DFT results

Compound & Symmetry & System & Theory & Remark & Result & lab value \\
\hline
Mo2MnS2Se4 & P3m1, no. 156 & - & rVV10 & not the ground state & heat of formation -0.56 eV per atom & - \\
SnSi3Ge2N8 & Pm, no. 6 & - & DFT-LDA & - & average electron effective mass 0.40 m_e & - \\
ellisite (Tl3AsS3) & R3m, no. 160 & - & PET-OMat-S (machine-learned potential) & - & mean atomic volume 29.2 Å³ per atom & volume 26.41 Å³/atom (diffraction) \\
Fr2PI3Br2 & Cm, no. 8 & - & PBE0 & - & calculated bandgap 3.51 eV & - \\
SnPbGe3Si3 & Pm, no. 6 & +0.8% biaxial strain in the (001) plane & DFT (PBEsol) & - & softest optical mode frequency at q = 0 (negative if unstable) 37.25 cm-1 & - \\
Au2Cu3 & I4/mmm, no. 139 & at 12 GPa & OFR2 & - & mean atomic volume 12.9 Å³ per atom & - \\
Mg2CdZnO4 & P-42m, no. 111 & - & SevenNet-0 (machine-learned potential) & - & heat of formation -1.93 eV per atom & - \\
TaW2N3 & R32, no. 155 & - & PET-OMat-S (machine-learned potential) & - & stiffness matrix element C44 133.7 GPa; isotropic Poisson ratio (VRH) 0.295; longitudinal acoustic velocity (polycrystalline average) 6.038 km/s; isotropic aggregate V_S 3.258 km/s; Debye temperature from elastic wave velocities 493.1 K & - \\